When Ag3Sb (Pmm2) is measured, a = 2.979, b = 4.813, c = 5.215 Å (diffraction, on the paper's own axes). When unstrained Ag3Sb (dyscrasite, Pmm2) is measured, the density is 9.74 g/cm³. According to DFT (r2SCAN), dyscrasite (Ag3Sb) in Pmm2, orthorhombic (ε_biax = +1% in the (100) plane) has a lattice parameter a of 3.152 Å, a lattice constant b of 4.759 Å, a lattice parameter c of 5.293 Å, a D_calc of 9.315 g/cm^3, an average nearest-neighbor distance of 2.934 Å and a shortest bond length from Ag to its first coordination sphere of 2.911 Å.
According to DFT-PBEsol, TiWO5 in Pmn21, orthorhombic (ε_biax = -1% in the (010) plane) has a lattice parameter a of 3.737 Å, a lattice constant b of 3.883 Å, a lattice parameter c of 12.39 Å, a D_calc of 5.759 g/cm^3, an average nearest-neighbor distance of 1.792 Å and a shortest bond length from W to its first coordination sphere of 1.750 Å.
According to DFT-PBEsol, CrMnNi2As2 in P-62m, hexagonal (ε_biax = +1% in the (0001) plane) has a lattice parameter a of 6.157 Å, a lattice parameter c of 7.060 Å, a D_calc of 8.041 g/cm^3, an average nearest-neighbor distance of 2.386 Å, a shortest bond length from Mn to its first coordination sphere of 2.501 Å and a maximum distance from Mn to its first-shell neighbors of 2.800 Å.
Experimentally, unstrained CuZr (amorphous, metallic glass) has a density of 7.33 g/cm³. At the DFT-PBEsol level, CrB-type CuZr (uniaxial [001] strain of +1%) shows a lattice parameter a of 3.175 Å, a lattice constant b of 10.36 Å, a lattice parameter c of 4.126 Å, a D_calc of 7.573 g/cm^3, an average nearest-neighbor distance of 2.632 Å and a shortest bond length from Zr to its first coordination sphere of 2.735 Å.